DFT results

Al3AgPr (space group I4mm) | GGA-PBEsol | magnetic moment per atom 0.4 Bohr magnetons per atom
BaCoO2 (space group P4/nmm) | PBEsol+SOC (remark: not the ground state) | magnetic moment per atom 0.7 Bohr magnetons per atom
Co7W (space group Fm-3m) | v2-sregTM | magnetic moment per atom 1.0 Bohr magnetons per atom
MnB (space group I41/amd) | HISS | magnetic moment per atom 1.7 Bohr magnetons per atom [lab value: MnB (Pnma): saturation moment per atom = 0.93 μB (VSM)]
IrCo7 (space group I4/mmm) | GGA-PBEsol (remark: doubtful: it relaxed to a cell whose proportions differ from the given one's by over 8%) | magnetic moment per atom 1.6 Bohr magnetons per atom
CuAgCo2 (space group P4mm) | HSE | magnetic moment per atom 1.0 Bohr magnetons per atom
Ni2Co5Si2Ge2 (space group P3m1), +2% [11-20] uniaxial strain | GGA-PBEsol | magnetic moment per atom 0.1 Bohr magnetons per atom
AlMnRuZr (space group F-43m), -0.8% [001] uniaxial strain | GGA-PBEsol | magnetic moment per atom 0.5 Bohr magnetons per atom